Computed values

Task: estimate the PBEsol result for SZO (Cmcm).
Answer: V/N 14 Å^3/atom
As measured, SrZrO3 (Pnma) has a volume of 13.79 Å³/atom (diffraction).

Task: estimate the r²SCAN result for CaPdSb (P63/mmc).
Answer: V/N 25 Å^3/atom

Q: What does PBEsol give for RuPtNi3Al5 (P4mm)?
A: The V/N is 13 Å^3/atom.

Task: estimate the SG4 result for Cd3Hg3Se5Te (P3m1).
Answer: V/N 30 Å^3/atom

Q: What does PET-OMat-S (machine-learned potential) give for TiCo8 (I4/mmm) (-2.4% [001] uniaxial strain)?
A: The V/N is 11 Å^3/atom.

Task: estimate the PET-MAD-S 1.6 (machine-learned potential) result for Bi2Sn3Sb6 (R3m) (P = 0.5 GPa).
Answer: V/N 31 Å^3/atom

Task: estimate the PET-MAD-S 1.6 (machine-learned potential) result for Sc3CoGa3Ge2 (P-62m) (-0.75% [1-100] uniaxial strain).
Answer: V/N 17 Å^3/atom

Q: What does rev-vdW-DF2 give for SnZrBr6 (C2/m)?
A: The V/N is 33 Å^3/atom.